Simulation summary

Compound  Space group  System  Method  Remark  Result  lab value
Mg$_2$CaSb$_2$  #12  -  DFT-PBEsol  -  G$_H$ 27.46 GPa; VRH-averaged elastic modulus E 67.84 GPa; ν$_{VRH}$ 0.235; longitudinal wave speed c$_L$ in a polycrystal 4.476 km/s; S-wave velocity of the polycrystalline material 2.633 km/s; Debye temperature from elastic constants 286.6 K  Mg2CaSb2 (P-3m1): longitudinal speed of sound = 4.33 km/s (polycrystal), transverse speed of sound = 2.716 km/s (polycrystal)
wurtzite AlN  P63mc  +2% uniaxial strain along [11-20]  DFT-PBEsol  -  hole effective mass (harmonic mean over directions) 0.645 m_0; strain energy E$_s$ 3.932 meV per atom; applied uniaxial stress (σ > 0 for tension) 6.004 GPa  -
AlPN$_2$  #115  on the lattice of AlBN2  DFT-PBEsol  -  computed energy band gap 0.00 eV  -
antifluorite sodium sulfide  -  -  DFT-PBEsol  -  V/N 22.8 Å³/atom  volume = 23.39 Å³/atom (diffraction)
B2 ZrRu  Pm-3m  +3% biaxial strain in the (001) plane  WC  doubtful  mean magnitude of the group velocity on the Fermi surface 5.416 10⁵ m/s  -
breithauptite (NiSb)  P63/mmc  -1.5% uniaxial strain along [0001]  DFT-PBEsol  -  V/N 16.7 Å³/atom  unstrained NiSb (P63/mmc): volume = 17.28 Å³/atom (diffraction)
4H-Ag  P63/mmc  started as P63/mmc  SCC-DFTB (tight binding)  -  V/N 19.3 Å³/atom  volume = 18.04 Å³/atom (diffraction)
Cu3Au-type Ir$_3$Hf  -  +2.4% biaxial strain in the (001) plane  DFT-PBE  -  density of states N(E) averaged over approximately E$_F$ ± 0.2 eV 0.685 states/eV per atom; mean magnitude of the group velocity on the Fermi surface 5.088 10⁵ m/s  -
PbCaS$_2$  #123  -  PET-OMAD-S (machine-learned potential)  -  S-wave velocity of the polycrystalline material 2.421 km/s; Debye temperature from elastic constants 277.0 K  -
L12 SnPt$_3$  #221  -  DFT-r2SCAN  -  density of states N(E) averaged over approximately E$_F$ ± 0.2 eV 0.278 states/eV per atom; mean magnitude of the group velocity on the Fermi surface 3.259 10⁵ m/s; direction-averaged Drude plasma frequency 2.365 eV; mean ρ$_0$ × λ over crystal directions 31.45 10⁻¹⁶ Ω m²  -
Al3AsSb2  P3m1  -3% uniaxial strain along [0001]  DFT-PBEsol  -  lowest optical phonon frequency at Γ (imaginary shown as negative) 41.73 cm-1; lattice thermal conductivity (κ$_{xx}$ + κ$_{yy}$ + κ$_{zz}$)/3 at 300 K 25.03 W/m-K; phonon thermal conductivity perpendicular to the c-axis at 300 K 28.01 W/m-K; lattice thermal conductivity κ$_L$ along c at 300 K 19.09 W/m-K; average κ$_L$ at 300 K (isotopically pure) 25.36 W/m-K  -
KAs$_4$O$_6$I  #191  -  HSE06@PBE  -  computed E$_g$^dir 4.076 eV  -
LuBi2O4Cl  P4/mmm  -  PET-MAD-S 1.6 (machine-learned potential)  -  lattice thermal conductivity (κ$_{xx}$ + κ$_{yy}$ + κ$_{zz}$)/3 at 300 K 5.152 W/m-K; phonon thermal conductivity perpendicular to the c-axis at 300 K 7.281 W/m-K; lattice thermal conductivity κ$_L$ along c at 300 K 0.893 W/m-K; average κ$_L$ at 300 K (isotopically pure) 5.177 W/m-K  -
Al$_2$CuIr  #123  -  DFT-PBEsol  -  Debye temperature from elastic constants 307.7 K  -
β-lithium antimonide  -  -0.8% biaxial strain in the (001) plane  CHGNet 0.3.0 (machine-learned potential)  -  strain energy E$_s$ -0.254 meV per atom; ⟨σ$_∥$⟩ (tension positive) 0.245 GPa  -
ordered Cd$_{0.5}$Zn$_{0.5}$S  #115  +2.4% biaxial strain in the (001) plane, other dimensions held  PBE+D3(BJ)  -  strain energy E$_s$ 10.65 meV per atom; ⟨σ$_∥$⟩ (tension positive) 3.005 GPa  -
Ti2AlN  P63/mmc  -  DFT-r2SCAN  -  computed energy band gap 0.00 eV  band gap = 0 eV (MAX phase, a metal, no gap)
magnesium silver antimonide  #216  -  PET-OMAD-S (machine-learned potential)  -  ν$_{VRH}$ 0.386  -
fluorite CdF2  Fm-3m  -3% uniaxial strain along [001]  r²SCAN+rVV10  -  computed E$_g$^dir 4.166 eV  unstrained CdF2 (Fm-3m): smallest direct gap = 8.7 eV
NiSi2  Fm-3m  at 6 GPa  GFN1-xTB (tight binding)  -  V/N 14.2 Å³/atom  NiSi2 (Fm-3m) at ambient pressure: volume = 13.17 Å³/atom (diffraction)
B2 BePd  Pm-3m  -  MS2  -  density of states N(E) averaged over approximately E$_F$ ± 0.2 eV 0.388 states/eV per atom; mean magnitude of the group velocity on the Fermi surface 5.971 10⁵ m/s  -
Lu2InN3  P-3m1  -  DFT-PBEsol  -  hole effective mass (harmonic mean over directions) 0.395 m_0; G$_H$ 110.4 GPa; VRH-averaged elastic modulus E 275.8 GPa; elastic stiffness c11 360.3 GPa; elastic stiffness c12 103.6 GPa  -
half-Heusler PtScSb  -  -  PET-OMAD-S (machine-learned potential)  -  V/N 21.0 Å³/atom  -
FeVP  #216  -  DFT-PBEsol  without LO-TO splitting  highest optical phonon frequency at Γ 378 cm-1  -